Computed values

orthorhombic ordered CaTe0.2Se0.8 (Immm) by HSE06 => calculated bandgap energy 2.61 eV
orthorhombic InGa3AlAs5 (Imm2) by HSE06 => calculated bandgap energy 1.24 eV
hexagonal SnTe2 (P63/mmc) by LDA => calculated bandgap energy 0.00 eV
Ba2AuSb (Fm-3m) by HSE06 => calculated bandgap energy 0.98 eV
rhombohedral ordered Ge0.375Si0.625 (R3m), uniaxial ε_[0001] = +1.6%, ε⊥ = 0 by GFN1-xTB (tight binding) => calculated bandgap energy 0.28 eV
monoclinic RbAgZnS2 (C2/c), in the RbNaZnS2 lattice by DD-RSH-CAM => calculated bandgap energy 2.74 eV [experiment: unstrained RbAgZnS2 (alloy, I4/mmm): band gap = 2.05 eV (UV-vis diffuse reflectance)]
Hf2Zr2O (P-3m1) by HSE12s => calculated bandgap energy 0.00 eV
TiCu3 (Pmmn), -1% uniaxial strain along [010] by AM05 => calculated bandgap energy 0.00 eV
rhombohedral CdHg3ZnTe5 (R3m) by HSE06 => calculated bandgap energy 0.40 eV
Hf2Ta2Al3 (P6/mmm) by LDA => calculated bandgap energy 0.00 eV
rhombohedral Mg2Zn3Se4Te (R3m) by PBEsol => calculated bandgap energy 0.51 eV
orthorhombic Y2InGaN4 (Amm2) by mBEEF => calculated bandgap energy 0.91 eV
Mg2Zr3O8 (C2/m) by HSE06 => calculated bandgap energy 5.52 eV
rhombohedral Sr2SbBr (R-3m) by r²SCAN+D3(BJ) => calculated bandgap energy 1.41 eV
trigonal GaBP2 (P3m1), (10-10) biaxial strain, ε = +1.6% by sX-LDA => calculated bandgap energy 0.42 eV
trigonal BaLaPt2Bi2 (P-3m1), in the BaLaNi2Bi2 lattice by LDA => calculated bandgap energy 0.00 eV
La2TaNbS8 (C2) by RS-DDH => calculated bandgap energy 1.22 eV
tetragonal V3AuCu (I4mm) by HSE06 => calculated bandgap energy 0.00 eV
Cu4SeO (P-43m) by r²SCAN0 => calculated bandgap energy 3.39 eV
tetragonal Ta3TiRh4 (I4/mmm) by HSE06 => calculated bandgap energy 0.00 eV
Au2CuAl (P4/mmm) by HSE06 => calculated bandgap energy 0.00 eV
trigonal Ca2Ni3 (P-3m1) by PBEsol => calculated bandgap energy 0.00 eV
trigonal Cs3F2Br (P-3m1), (10-10)-plane biaxial strain: -4.5%, cell clamped out of plane by HSE12+SOC => calculated bandgap energy 5.98 eV
LiNbO3-type LiTaO3, pressure: 10 GPa by HSE06 => calculated bandgap energy 5.68 eV [experiment: LiTaO3 (R3c) at ambient pressure: band gap = 4.71 eV (UV absorption edge)]